Simulation summary

## RhHf (space group Pm-3m)
MS2 results
mean density of states in a window of roughly ±0.2 eV centred on EF: 0.926 states/eV per atom
average band velocity magnitude at EF: 5.508 10⁵ m/s

## In2GaAl2N5 (space group I-4m2)
r2SCAN results
static dielectric constant: 10.4

## CsAgI2 (space group P4/nmm)
r2SCAN results
lowest ω_opt(Γ) (< 0 if imaginary): 19.61 cm-1
relative permittivity εr (electronic contribution, averaged over directions): 3.689
n∞ (orientational average): 1.921
ne − no: -0.080

## Zr4AuIn3 (space group P4/mmm)
SevenNet-l3i5 (machine-learned potential) results
remark: without LO-TO splitting
highest-frequency Γ mode without LO–TO splitting: 146 cm-1

## K2CdCl4 (space group C2/m)
LDA results
remark: doubtful: it relaxed to a cell whose proportions differ from the given one's by over 8%
cell volume per atom: 24.7 Å^3/atom

## In4SeS3 (space group Cm), under biaxial strain of +1% in the (100) plane
vdW-DF3-opt2 results
calculated minimum direct band gap: 0.353 eV

## CaZn2P2 (space group P-3m1), +3% uniaxial deformation along [11-20]
DD-PBE0 results
calculated minimum direct band gap: 1.390 eV

## CsRbK2I4 (space group P2/m)
WC results
reciprocal of the direction-averaged inverse hole effective mass: 1.103 m_0

## Ca2CdZnSe4 (space group Amm2)
PBEsol results
static dielectric constant: 8.7

## MnRuPdAl (space group F-43m)
PET-OMat-S (machine-learned potential) results
remark: not the ground state; without LO-TO splitting
highest-frequency Γ mode without LO–TO splitting: 284 cm-1

## MgZnGe2As4 (space group I-4)
PBEsol results
calculated bandgap: 0.31 eV

## niobium monotelluride (space group P-6m2)
optB88-vdW results
cell volume per atom: 22.5 Å^3/atom

## LiRh2Ga (space group Fm-3m), on the lattice of LiRh2Al
r2SCAN results
lowest ω_opt(Γ) (< 0 if imaginary): 169.0 cm-1

## lead metastannate (space group R3m)
HSE12s results
cell volume per atom: 13.6 Å^3/atom
measured: PbSnO3 (Fd-3m): volume = 15.39 Å³/atom (diffraction)

## RaBaSe2 (space group R-3m)
HSE06 results
remark: without LO-TO splitting
highest-frequency Γ mode without LO–TO splitting: 134 cm-1

## CaGe2Zn2 (space group I4/mmm), in the CaCu2Zn2 lattice
HSE12 results
calculated bandgap: 0.00 eV

## Ga2PN (space group P4/mmm)
r2SCAN+rVV10 results
cell volume per atom: 13.2 Å^3/atom

## ferroelectric lithium metatantalate (space group R3c), under biaxial strain of +0.8% in the (10-10) plane
evGW0@r2SCAN results
calculated bandgap: 5.85 eV
measured: unstrained LiTaO3 (R3c): band gap = 4.7 eV

## Hf4Ni (space group I4/m), external pressure of 6 GPa
PBEsol results
lowest ω_opt(Γ) (< 0 if imaginary): 56.50 cm-1

## Ge3Se4O2 (space group P1), under biaxial strain of +2.4% in the (010) plane
evGW0@PBEsol results
calculated minimum direct band gap: 2.638 eV

## Na2TaBiO6 (space group R3), -1.6% biaxial strain in the (0001) plane
PBEsol results
lowest ω_opt(Γ) (< 0 if imaginary): 93.40 cm-1
relative permittivity εr (electronic contribution, averaged over directions): 5.799
n∞ (orientational average): 2.408
ne − no: 0.072

## TiCuAl2 (space group P4mm)
PBEsol results
elastic tensor component C13: 106.6 GPa
elastic tensor component C33: 129.4 GPa
elastic tensor component C44: 101.2 GPa
VRH Poisson's ratio: 0.320
polycrystalline P-wave velocity: 6.200 km s⁻¹
vt (polycrystal): 3.187 km s⁻¹

## Hg2Zn3S5 (space group R3m)
PBEsol results
K0: 69 GPa

## NaAg3HfSe4 (space group P-43m)
LDA results
K0: 42 GPa